DFT results

LaOSe (I4/mmm) was studied in HSE06, where its calculated band gap equals 2.12 eV.
Within r2SCAN, FeB-type YNi (Pnma) is found to have a density of 6.10 g/cc, an E_hull (compound itself excluded from the hull) of -27 meV atom⁻¹, a cohesive energy of the solid of 4.76 eV/atom and a D(EF) of 0.70 per eV per atom.
Within r2SCAN, hexagonal WC (P-6m2) is found to have a bulk modulus K of 404 GPa. In the lab, it shows a bulk modulus of 421 GPa.
Within r2SCAN, Ra5Hf12N18 (P-31m) is found to have a bulk modulus K of 156 GPa.
A neutral Sr vacancy in SrIr2B2 (Fddd) was studied in r2SCAN, where its net moment change per monovacancy (ΔM_vac) equals 0.00 Bohr magnetons.
Fe4AlSi3 (P4/mmm) was studied in r2SCAN, where its density equals 6.66 g/cc, its E_hull (compound itself excluded from the hull) equals 16 meV atom⁻¹, its cohesive energy of the solid equals 4.81 eV/atom and its D(EF) equals 0.28 per eV per atom.
Within a learned potential, on a structure that the potential relaxed and DFT didn't, LuScAl (P63/mmc) is found to have a volume after relaxation with a machine-learning interatomic potential instead of DFT of 22.53 Å^3/atom, an E_f (MLIP energy and geometry, not DFT-relaxed) of -0.325 eV/atom and a ML-potential decomposition energy (negative if stable, structure relaxed by the potential and not by DFT) of 18 meV atom⁻¹.
Within PBEsol, ZrSiSe (P4/nmm) is found to have a cell volume per atom of 18.0 Å^3/atom. Measurements on it find a volume of 18.30 Å³/atom (diffraction).
Ti6ReO14 (P-421m) was studied in r2SCAN, where its largest atom-resolved magnetic moment equals 1.23 Bohr magnetons, its saturation magnetic polarisation Js equals 0.00 T and its min(E_non-FM) − EFM equals -128.7 meV per magnetic atom.
The (011) surface of AgHgTeI (Pmma) was studied in r2SCAN+rVV10 (remark: perhaps lowered by a distortion), where its surface energy σ equals 0.28 J/m^2.
Within r2SCAN+rVV10, Ru8PdZn7Sb8 (Fm-3m) is found to have an enthalpy of formation of -0.24 eV/atom.
The (10-10) surface of Sr4Sn12GeO15 (P3) was studied in r2SCAN, where its surface energy σ equals 0.24 J/m^2.
Within r2SCAN+rVV10, Na3Ti8B18 (R-3m) is found to have a net magnetization of 0.00 μB/atom.
Hf2GeSiAs2 (P-4m2) was studied in r2SCAN, where its rigidity modulus equals 80 GPa and its Young's modulus of elasticity equals 199 GPa.
LiCu5P2S8 (Pm) was studied in r2SCAN, where its rigidity modulus equals 33 GPa and its Young's modulus of elasticity equals 88 GPa.
Mn3Fe3Si2 (R3m) was studied in r2SCAN, where its calculated band gap equals 0.00 eV.
Within r2SCAN+rVV10, the (111) surface of CsRbC2O4 (P21/c) (remark: perhaps lowered by a distortion) is found to have a surface energy σ of 0.34 J/m^2.
The (111) surface of NiBe3 (Pm-3m) was studied in r2SCAN (remark: on (111), nearest to Be and Ni), where its r²SCAN barrier height Eb for dissociative chemisorption of gaseous H2S equals 0.01 eV, its dissociation barrier of adsorbed H2S (r2SCAN) equals 0.25 eV and its r2SCAN transition-state energy for H2S dissociation equals 0.01 eV.
Within HSE06, Sr3SnS4 (I-43m) is found to have a calculated minimum direct band gap of 3.09 eV and a calculated band gap with SOC of 2.75 eV.
Ti21W2O48 (P2/m) was studied in r2SCAN+U, where its rigidity modulus equals 105 GPa and its Young's modulus of elasticity equals 270 GPa.
Within an optimally tuned hybrid (PBE-based), Li3TaO4 (Pmn21) is found to have a tuned short-range exact-exchange mixing parameter of 29.9 % and a spread of the Wannier function used for tuning of 1.00 Å².
Within HSE06, ZnInAlO4 (Cmcm) is found to have a calculated minimum direct band gap of 3.53 eV, a density of 5.59 g/cc and an E_hull (compound itself excluded from the hull) of 94 meV atom⁻¹.
CaNiP2O7 (P-1) was studied in r2SCAN+U, where its rigidity modulus equals 48 GPa and its Young's modulus of elasticity equals 122 GPa.
BaRu(SO4)2 (P-3) was studied in HSE06, where its calculated band gap equals 4.05 eV.